According to DSH, tin incorporated on the lead sublattice in macedonite (lead(II) titanate) (1 out of 8) has a computed widest DOS gap near the Fermi level EF of 3.300 eV and a computed highest occupied to lowest unoccupied eigenvalue gap of 3.300 eV.
At the r2SCANh level, a neutral magnesium-on-lanthanum antisite defect in LaMgNO (space group Pca2₁) (32-atom simulation cell) shows a computed widest DOS gap near the Fermi level EF of 2.130 eV, a computed highest occupied to lowest unoccupied eigenvalue gap of 0.000 eV and a maximum local spin moment of 0.248 μB.
According to r2SCAN+rVV10, Cd₂K₂STe₂ (space group C2/m) has a computed widest DOS gap near the Fermi level EF of 1.938 eV and a computed highest occupied to lowest unoccupied eigenvalue gap of 1.938 eV.
Measurements on GaS (P63/mmc) find a band gap of 2.5 eV. At the AK13 level, 2H-gallium monosulfide shows a computed widest DOS gap near the Fermi level EF of 2.813 eV and a computed highest occupied to lowest unoccupied eigenvalue gap of 2.813 eV.
According to B3LYP, sulfur incorporated on the tellurium sublattice (3-fold site) in Sb₄Te₃ (space group R3̄m) (x_S = 8.33%) (remark: doubtful) has a computed widest DOS gap near the Fermi level EF of 0.612 eV and a computed highest occupied to lowest unoccupied eigenvalue gap of 0.612 eV.
According to HSE06, Al substituting for B in RaB2PbO6 (space group R-3) (1 in 8) (remark: doubtful) has a computed widest DOS gap near the Fermi level EF of 3.092 eV.
In the lab, KTaO3 (perovskite, Pm-3m) shows a band gap of 3.6 eV. At the BEEF-vdW level, potassium metatantalate (KTaO₃) (space group Cmmm) shows a computed widest DOS gap near the Fermi level EF of 2.326 eV and a computed highest occupied to lowest unoccupied eigenvalue gap of 2.326 eV.
According to GW (G0W0 from r2SCAN), nitrogen incorporated on the oxygen sublattice in IrRb₂CsO₄ (space group I4̄m2) (1 out of 16) has a computed widest DOS gap near the Fermi level EF of 2.251 eV and a computed highest occupied to lowest unoccupied eigenvalue gap of 2.251 eV.
According to r²SCAN, a neutral Cd interstitial in Cd7Se6Te (space group R3m) (42-atom cell) has a computed widest DOS gap near the Fermi level EF of 0.257 eV and a computed highest occupied to lowest unoccupied eigenvalue gap of 0.000 eV.
According to r²SCAN, HgCd₇Se₇Te (space group Cm) has a computed widest DOS gap near the Fermi level EF of 0.570 eV and a computed highest occupied to lowest unoccupied eigenvalue gap of 0.570 eV.
At the r2SCAN+D3(BJ) level, a neutral P vacancy (site 3 of 6) in Ga7AlP8 (space group Pm) (32-atom cell) shows a computed widest DOS gap near the Fermi level EF of 0.946 eV and a computed highest occupied to lowest unoccupied eigenvalue gap of 0.000 eV.
According to HSE06, a 2D sheet of zinc tetracyanidoborate (ZnB₂C₈N₈) has a computed widest DOS gap near the Fermi level EF of 6.902 eV and a computed highest occupied to lowest unoccupied eigenvalue gap of 6.902 eV.
At the HSE06 level, Tl substituting for In (site 2 of 2) in CaIn2TiO6 (space group R3) (1 in 14) shows a computed widest DOS gap near the Fermi level EF of 3.853 eV and a computed highest occupied to lowest unoccupied eigenvalue gap of 3.853 eV.
At the PBE0 level, Sn₂Sb₂Te₅ (space group P3̄m1) shows a computed widest DOS gap near the Fermi level EF of 0.980 eV and a computed highest occupied to lowest unoccupied eigenvalue gap of 0.980 eV.
At the HSE06 level, lead incorporated on the lithium sublattice (6-fold site) in ordered Cs₀.₄Li₀.₆At (space group C2/m) (1 out of 9) shows a computed widest DOS gap near the Fermi level EF of 2.436 eV, a computed highest occupied to lowest unoccupied eigenvalue gap of 1.392 eV, a total spin magnetic moment of the cell of 1 μB and a maximum local spin moment of 0.480 μB.
Experimentally, undoped SiO2 (P42/mnm) has an optical gap of 8.75 eV (single crystal, 290 K, optical absorption threshold). At the LDA level, selenium incorporated on the silicon sublattice in stishovite (silicon(IV) oxide) (space group P4₂/mnm) (1 out of 8) shows a computed widest DOS gap near the Fermi level EF of 3.035 eV and a computed highest occupied to lowest unoccupied eigenvalue gap of 3.035 eV.
According to HSE12s, Se substituting for S (next to 1 Cu and 2 Pt) in CuPtBiS3 (space group P212121) (1 in 24) (remark: doubtful: the cell isn't fully relaxed) has a computed widest DOS gap near the Fermi level EF of 1.628 eV and a computed highest occupied to lowest unoccupied eigenvalue gap of 1.628 eV.
At the HSE06 level, selenium incorporated on the bromine sublattice (site 1 of 4) in cesium tetrabromothallate (CsTlBr₄) (space group P2₁2₁2₁) (x_Se = 3.12%) shows a computed widest DOS gap near the Fermi level EF of 1.985 eV, a computed highest occupied to lowest unoccupied eigenvalue gap of 1.985 eV, a total spin magnetic moment of the cell of 1 μB and a maximum local spin moment of 0.606 μB.
According to DD-r2SCANH, the neutral zirconium self-interstitial in TiZrHf₂O₈ (space group P4̄2m) (24-atom simulation cell) has a computed widest DOS gap near the Fermi level EF of 3.079 eV and a computed highest occupied to lowest unoccupied eigenvalue gap of 2.310 eV.
At the TASK level, selenium incorporated on the sulfur sublattice (site 2 of 7) in CdAg₄Ge₂S₇ (space group Cc) (1 out of 14) shows a computed widest DOS gap near the Fermi level EF of 1.676 eV and a computed highest occupied to lowest unoccupied eigenvalue gap of 1.676 eV.
Measurements on Rb2Cu2TiS4 (P42/mcm) find a band gap of 2.19 eV (optical absorption). At the CAM-B3LYP level, Rb2Cu2TiS4 (space group P42/mcm) shows a computed widest DOS gap near the Fermi level EF of 5.367 eV and a computed highest occupied to lowest unoccupied eigenvalue gap of 5.367 eV.
In the lab, Al2SiO5 (Pnma) shows a band gap of 9.1 eV (single crystal, XPS valence edge plus core-level electron energy loss onset). At the SCAN+rVV10 level, sillimanite (Al₂SiO₅) (space group Pnma) shows a computed widest DOS gap near the Fermi level EF of 5.842 eV and a computed highest occupied to lowest unoccupied eigenvalue gap of 5.842 eV.
In the lab, In0.8Ga0.2As (alloy, zinc blende, F-43m) shows a band gap of 0.51 eV (film, 300 K, photoluminescence). At the r²SCAN level, a neutral missing indium atom in ordered In₀.₈Ga₀.₂As (space group I4̄) (40-atom simulation cell) shows a computed widest DOS gap near the Fermi level EF of 0.316 eV and a computed highest occupied to lowest unoccupied eigenvalue gap of 0.000 eV.
According to HSE06, a sheet of LaBrI2 has a computed widest DOS gap near the Fermi level EF of 3.599 eV and a computed highest occupied to lowest unoccupied eigenvalue gap of 3.599 eV.
At the r²SCAN level, Pb3SnSSe3 (space group Amm2) shows a computed widest DOS gap near the Fermi level EF of 0.282 eV and a computed highest occupied to lowest unoccupied eigenvalue gap of 0.282 eV.
According to HSE06, ordered Ge₀.₂₅Si₀.₇₅ (space group P4̄m2) has a computed widest DOS gap near the Fermi level EF of 1.071 eV and a computed highest occupied to lowest unoccupied eigenvalue gap of 1.071 eV.
When Ag2PbGeS4 (Ama2) is measured, the band gap is 1.68 eV (orthorhombic). According to HSE06, Ag2PbGeS4 (space group Ama2) has a computed widest DOS gap near the Fermi level EF of 2.539 eV and a computed highest occupied to lowest unoccupied eigenvalue gap of 2.539 eV.
At the DD-r2SCANH level, gallium incorporated on the indium sublattice in perovskite lanthanum indium oxide (x_Ga = 25%) shows a computed widest DOS gap near the Fermi level EF of 5.438 eV and a computed highest occupied to lowest unoccupied eigenvalue gap of 5.438 eV.
At the GW (G0W0 from r2SCAN) level, sulfur incorporated on the oxygen sublattice (site 1 of 3) in brownmillerite In₂Sr₂O₅ (space group Ima2) (1 out of 20) shows a computed widest DOS gap near the Fermi level EF of 2.119 eV and a computed highest occupied to lowest unoccupied eigenvalue gap of 2.119 eV.
In experiments on undoped YVO4 (zircon, I41/amd), the band gap is 3.8 eV (single crystal, optical absorption and reflectance). According to DSH, gallium incorporated on the vanadium sublattice in wakefieldite (yttrium vanadate) (1 out of 8) has a computed widest DOS gap near the Fermi level EF of 2.807 eV, a computed highest occupied to lowest unoccupied eigenvalue gap of 1.345 eV, a total spin magnetic moment of the cell of 2 μB and a maximum local spin moment of 0.478 μB.
Experiment gives undoped GaAs0.4P0.6 (alloy, F-43m) a band gap of 2.1 eV (300 K). According to HSE06, Se substituting for As (site 2 of 2) in Ga5P3As2 (space group Cm) (1 in 6) has a computed widest DOS gap near the Fermi level EF of 2.008 eV and a computed highest occupied to lowest unoccupied eigenvalue gap of 0.000 eV.
According to HSE06, Re substituting for Zr (4-fold site) in Zr3GeO8 (space group I-42m) (8.33% Re) has a computed widest DOS gap near the Fermi level EF of 2.210 eV, a computed highest occupied to lowest unoccupied eigenvalue gap of 1.704 eV and a total spin magnetic moment of the cell of 1 μB.